formula; space group; system; method; remark; computed bandgap [eV]; experimental value
rhombohedral CrO (chromium(II) oxide); R-3m; -; hybrid DFT (HSE06); -; 0.15; -
orthorhombic AgTe3I; Pma2; -; r²SCAN+rVV10; -; 0.93; -
hexagonal Fe2CuBe3; P6_3/mmc; -; DFT (r2SCAN); -; 0.00; -
calcium ferrite-type NaV2O4; -; -; r²SCANh; -; 1.34; -
mazorite (barium orthophosphate); -; -; G0W0 with spin-orbit coupling; -; 8.32; -
orthorhombic LuAgOSe; Pmn2_1; -; r²SCAN+rVV10; -; 1.56; -
tetragonal NaLi2Cl3; P4_2/mnm; -; DFT (r2SCAN); -; 6.05; -
rhombohedral Tm3O3ICl2; R-3; -; DFT (PBE); 4f levels left out; 3.70; -
orthorhombic NdHo2O4I; Cmcm; -; DFT (PBE); 4f levels left out; 4.20; -
orthorhombic CaZrTeO6; Pna2_1; -; hybrid DFT (HSE06); -; 4.83; -
rhombohedral Mg3V2O5; R-3m; -; DFT (r2SCAN); -; 1.61; -
tetragonal Cs3AuSn2; I-42m; -; hybrid DFT (HSE06); -; 1.26; -
monoclinic SrGe(BO3)2; P2_1/c; start: r²SCAN; GW (G₀W₀@r²SCAN); -; 7.62; -
orthorhombic SrGeOSe2; P2_12_12_1; -; HSE06+D3; -; 3.46; band gap = 3.16 eV (UV-vis diffuse reflectance)
trigonal LaPdSbO6; P312; start: r²SCAN; GW (G₀W₀@r²SCAN); -; 3.77; -
orthorhombic BaCuSbSe3; Cmcm; -; hybrid DFT (HSE06); -; 1.05; -